ZnSnP2 [Pmn21] | GLLB-SC | theoretical band gap 1.1 eV [measured: ZnSnP2 (chalcopyrite, I-42d): band gap = 1.45 eV (300 K, direct, undoped)]
Nb4S5Se3 [P3m1, No. 156], +2% biaxial strain in the (0001) plane | PBE+D3(BJ) | energy relative to the unstrained cell 10.07 meV/atom | mean in-plane stress, positive in tension 4.111 GPa
Mn3PtTe4 [C2/m, No. 12], spins ferromagnetic | DFT (PBE) (remark: doubtful: it includes the strain energy of another functional's geometry) | energy of formation -0.1 eV per atom
HfSe2, sheet | LAK | electron affinity 4.8 eV
germanium-I | DFT (r2SCAN) | bulk modulus 73 GPa [measured: bulk modulus = 74.9 GPa (diamond structure, 295 K)]
GeSi2C2 [R3m] | DFT (PBEsol) | volume 12 Å³ per atom
ZnCoF4 [Cmmm, No. 65] | DFT (PBEsol) | density 4.800 g/cm³ | mean distance to the nearest neighbour 2.011 Å | lattice constant a 6.619 Å | lattice constant b 6.629 Å | lattice constant c 3.159 Å | mean distance from the Zn site to its 6 nearest neighbours 2.038 Å
CrF2 (chromium(II) fluoride) [P2_1/c, No. 14], +1.5% uniaxial strain along [100] | DFT (PBEsol) | volume 13 Å³ per atom [measured: unstrained CrF2 (P21/c): volume = 12.96 Å³/atom (diffraction)]
L21 MnCo2Si, at 2.5 GPa | DFT (PBEsol) | net moment 1.2 μB per atom [measured: MnCo2Si (full-Heusler, Fm-3m) at ambient pressure: saturation moment per atom = 1.27 μB (bulk)]
CdZnSi2O6 [R3, No. 146] | GLLB-SC (remark: doubtful) | hole mass (harmonic mean over directions) 2.098 m_e
body-centered cubic vanadium | DFT (PBEsol) | density of states within about 0.2 eV of the Fermi level 1.709 states/eV per atom | mean Fermi velocity 4.094 10⁵ m/s | shear modulus (Hill average) 34.24 GPa | Young's modulus (Hill average) 97.11 GPa | elastic constant C11 293.9 GPa | elastic constant C12 150.2 GPa [measured: shear modulus = 46.7 GPa (A2), Young's modulus = 130 GPa (293 K), C11 = 230.42 GPa (cubic, single crystal, 150 K), C12 = 119 GPa (single crystal, 300 K)]
Ge2Si3C3Sn2 [R3m, No. 160] | r2SCAN+rVV10 (remark: doubtful: it includes the strain energy of another functional's geometry) | energy of formation 0.4 eV per atom
zinc-blende mercury sulfide | DFT (PBEsol) | lattice constant a 5.896 Å | density 7.540 g/cm³ | mean distance to the nearest neighbour 2.553 Å [measured: a = 5.85 Å (cF8), density = 7730 kg/m³, or 7.73 g/cm³ (β, 298 K)]
SrCdO2 [R-3m], on the lattice of SrCaO2 | DFT (LDA) (remark: without LO-TO splitting) | top optical phonon 432 cm⁻¹
MoPt [P4/mmm] | DFT (PBEsol) | volume 15 Å³ per atom
Ca6As3Br2Cl [P31m] | PBE0@PBE | theoretical band gap 3.1 eV